We ran r2SCAN on Pt12WMg3 (P4/mmm) and found that its volume is 15 Å³/atom.
We ran MACE-MPA-0 (machine-learned potential) on RhKGeS4 (Imma) and found that its volume is 22 Å³/atom.
We ran PET-OMat-S (machine-learned potential) on RhNiF6 (R-3) and found that its volume is 13 Å³/atom.
We ran r2SCAN+rVV10 on Ge4Zn2O4Br3Cl (P1) and found that its volume is 18 Å³/atom.
When Ge7S2SeTe4 (R3m) ((0001) in-plane biaxial strain of +1.6%) is calculated with r2SCAN, the volume is 26 Å³/atom.
When ilmenite-type zinc metastannate (R-3) is calculated with CHGNet 0.3.0 (machine-learned potential), the volume is 12 Å³/atom.
We ran LDA on Sc2Mn2Ga2C (C2/m) and found that its volume is 14 Å³/atom.
We ran PBEsol on ordered Ge1.5Si1.5C2 (R3m) and found that its volume is 13 Å³/atom.
When CF2OS (P2_1/c) ((010) in-plane biaxial strain of -1.5%) is calculated with HSE06+D3, the volume is 16 Å³/atom.
Experiment gives SiO2 (C2221) a volume of 15.08 Å³/atom (diffraction). We ran PBEsol on orthorhombic tridymite (SiO2) (C2221) and found that its volume is 15 Å³/atom.
When ZnPdSc2 (Fm-3m) is calculated with WC, the volume is 18 Å³/atom.
We ran PBEsol on In2Ga3Al3As8 (P3m1) (-1.6% biaxial strain in the (10-10) plane) and found that its volume is 24 Å³/atom.
We ran r2SCAN on In8Y3Ca (R3m) and found that its volume is 25 Å³/atom.
Measurements on unstrained IrSi (Pnma) find a volume of 13.99 Å³/atom (diffraction). When IrSi (P21/c) (+2.4% biaxial strain in the (001) plane) is calculated with PBEsol, the volume is 14 Å³/atom.
We ran HSE06 on SnRuLa3 (Pm-3m) and found that its volume is 32 Å³/atom.
We ran AM05 on In2CaSb (P4/mmm) and found that its volume is 26 Å³/atom.
We ran HSE06 on NbTi2SiGe5 (C2) (under an applied pressure of 2 GPa) and found that its volume is 15 Å³/atom.
We ran r2SCAN+D3(BJ) on PICl6 (P-42_1m) (under an applied pressure of 4 GPa) and found that its volume is 25 Å³/atom.
Experimentally, unstrained CoIn2 (Fddd) has a volume of 18.46 Å³/atom (diffraction). When CoIn2 (Fddd) (+1.5% uniaxial strain along [001]) is calculated with HISS, the volume is 18 Å³/atom.
We ran r2SCAN on ordered Cd0.125Zn0.875Te (R3m) and found that its volume is 29 Å³/atom.
When Al3S2 (R-3m) is calculated with PBEsol, the volume is 17 Å³/atom.
We ran PBEsol on CdSn4Se5 (I4/m) (-0.75% biaxial strain in the (001) plane) and found that its volume is 25 Å³/atom.
When Pb2MgHgTe4 (Cmmm) is calculated with PET-MAD-S 1.6 (machine-learned potential), the volume is 32 Å³/atom.
We ran PBEsol on Ni2RhMo (P4/mmm) and found that its volume is 12 Å³/atom.